DFT-PBEsol predicts that Fe3Pt2Ni3 (space group #160) has a ΔHf of 0.01 eV/atom.

CHGNet 0.3.0+D3(BJ) (machine-learned potential) predicts that C2H5N7O4 (space group #14) (at 1.5 GPa) (remark: doubtful: it relaxed to a cell whose proportions differ from the given one's by over 8%) has a cell volume per atom of 8.7 Å^3/atom. Experiment gives C2H5N7O4 (P21/c) at ambient pressure a volume of 9.37 Å³/atom (153 K, diffraction).

OFR2 gives LuAu2 (space group #191) (+1.2% uniaxial strain along [0001]) a cell volume per atom of 20.2 Å^3/atom.

DFT-r2SCAN predicts that Pd2InBi3 (space group Amm2) has a ΔHf of -0.15 eV/atom.

SOGGA gives Pb5CdSe3S3 (space group P4/mmm) a min. optical phonon freq. at Γ (imag. as negative) of 20.23 cm-1.

DFT (LDA) predicts that Hf6NiGa2 (space group #189) (-0.5% uniaxial strain along [0001]) has a D(E) averaged from about 0.2 eV below to about 0.2 eV above EF of 1.063 states/eV per atom.

DFT-HSE06 gives Ca2Co2O5 (space group #123) (remark: not the ground state; doubtful) a net magnetic moment μ of 0.44 μ_B/atom.

evGW0@r2SCAN gives Ga2AlN3 (space group #156) (+1% biaxial strain in the (0001) plane) a calculated Eg^dir of 4.130 eV. In the lab, Ga2AlN3 (alloy, P63mc) shows a band gap of 4.09 eV (film, photoluminescence peak).